According to N12, the (100) surface of CaSnO3 in Pnma (5.7 Å film) has an electron affinity (EA) of 3.32 eV.
At the TM level, a Lu2O2Se(11-20) slab in P-3m1, no. 164 (3.7 Å thick layer) shows an electron affinity (EA) of 2.94 eV.
According to WC, the (100) surface of SrGaN in P4/nmm (5.7 Å film) has an electron affinity (EA) of 3.32 eV.
At the HISS level, a MgO(11-20) slab in P6_3mc, no. 186 (8.1 Å thick layer) shows an electron affinity (EA) of 1.82 eV. Experimentally, MgO (Fm-3m) has an electron affinity of 0.85 eV.
At the rev-vdW-DF2 level, a freestanding sheet of epsilon-InSe (3-layer stack) shows an electron affinity (EA) of 5.04 eV. Measurements on InSe (layered, R3m) find an electron affinity of 4.45 eV (few layers).
According to TASK, an ordered MgSe0.5Te0.5(11-20) slab in R-3m, no. 166 (8.0 Å thick layer) has an electron affinity (EA) of 2.08 eV.
According to PBEsol, a MnTlAsI6(11-20) slab in P312, no. 149 (7.3 Å thick layer) has an electron affinity (EA) of 4.11 eV.
According to r2SCAN+D3(BJ), a freestanding sheet of BiSeBr in P6_3mc, no. 186 (1L nanosheet) (remark: doubtful) has an electron affinity (EA) of 4.84 eV.
At the PBEsol level, the (100) surface of In2Ga2BAs5 in I-4m2 (7.9 Å film) shows an electron affinity (EA) of 4.48 eV.
According to LDA, an ordered Ga0.6Al0.4P(100) slab in C2, no. 5 (17.2 Å thick layer) has an electron affinity (EA) of 3.69 eV.
At the r²SCAN level, the (001) surface of Al2O3 in P21/c (5.0 Å film) shows an electron affinity (EA) of 2.67 eV. In the lab, Al2O3 (phase not stated) shows an electron affinity of 1.92 eV.
According to PBEsol, neutral Zn_Sn (site 2 of 4) in a sheet of ordered Mg0.5Zn0.5Sn2O3 (36 atoms/cell) (remark: doubtful) has an electron affinity (EA) of 2.71 eV.
At the rVV10 level, a sheet of Th2S2SeH2 in R-3m (2 layers) shows an electron affinity (EA) of 4.64 eV.
According to HISS, a NiInO3(11-20) slab in R3c, no. 161 (10.4 Å thick layer) has an electron affinity (EA) of 6.54 eV.
According to OFR2, a sheet of ZrP2O6F2 in P-3m1 (1 layer) has an electron affinity (EA) of 3.40 eV.
According to HISS, an ordered Mg0.5Zn0.5Se0.75Te0.25(010) slab in Cm, no. 8 (4.2 Å thick layer) has an electron affinity (EA) of 2.90 eV.